DFT results

When unstrained ZnSe (F-43m) is measured, the volume is 22.55 Å³/atom (diffraction).
Task: estimate the vdW-DF-cx result for trigonal ZnSe (zinc monoselenide) (P3m1) ((0001) in-plane biaxial strain of +3%).
Answer: average volume per atom 24.4 Å³ per atom

Task: estimate the PBEsol result for tetragonal Zn2Ba2AsSbF2 (P4mm).
Answer: average volume per atom 22.0 Å³ per atom

Experimentally, Mg2SiO4 (Fd-3m) has a volume of 9.36 Å³/atom (diffraction).
Task: estimate the SCAN result for cubic Mg2SiO4 (dimagnesium silicate) (Fd-3m).
Answer: average volume per atom 9.3 Å³ per atom

In experiments on unstrained BaSi2 (P-3m1), the volume is 25.20 Å³/atom (diffraction).
Q: What does MACE-MPA-0 (machine-learned potential) give for EuGe2-type barium silicide ((11-20) in-plane biaxial strain of -2.25%)?
A: The average volume per atom is 25.1 Å³ per atom.

Task: estimate the mBEEF result for orthorhombic Zn2BaSiGe (Imm2).
Answer: average volume per atom 21.4 Å³ per atom

Q: What does PBEsol give for tetragonal Al3CoRu2 (P4/mmm)?
A: The average volume per atom is 12.6 Å³ per atom.

Task: estimate the BEEF-vdW result for orthorhombic MgSiPAs (I212121).
Answer: average volume per atom 22.6 Å³ per atom

Q: What does PBEsol give for rhombohedral Al5PAsSb3 (R3m)?
A: The average volume per atom is 26.0 Å³ per atom.

Task: estimate the r2SCANh result for monoclinic Bi2Mg2S4IBr (Cm).
Answer: average volume per atom 25.0 Å³ per atom

Task: estimate the PBEsol result for orthorhombic GaZnAuTi (Pmmm).
Answer: average volume per atom 15.3 Å³ per atom

Q: What does r2SCAN+rVV10 give for LiRh2Si (Immm)?
A: The average volume per atom is 11.7 Å³ per atom.

Q: What does MACE-MPA-0 (machine-learned potential) give for tetragonal Ni2PtSc3 (P4/mmm)?
A: The average volume per atom is 16.6 Å³ per atom.

Task: estimate the r2SCAN result for InAlN2 (R-3m) (at 12 GPa).
Answer: average volume per atom 9.9 Å³ per atom

Q: What does rVV10 give for In4O4I3Br (Cm)?
A: The average volume per atom is 23.9 Å³ per atom.

Task: estimate the r2SCAN+SOC result for Hf2Ta3VC6 (P3m1).
Answer: average volume per atom 11.2 Å³ per atom

Experimentally, InBi (P4/nmm) has a volume of 29.88 Å³/atom (diffraction).
Task: estimate the r2SCAN result for cubic InBi (indium monobismuthide) (F-43m).
Answer: average volume per atom 38.6 Å³ per atom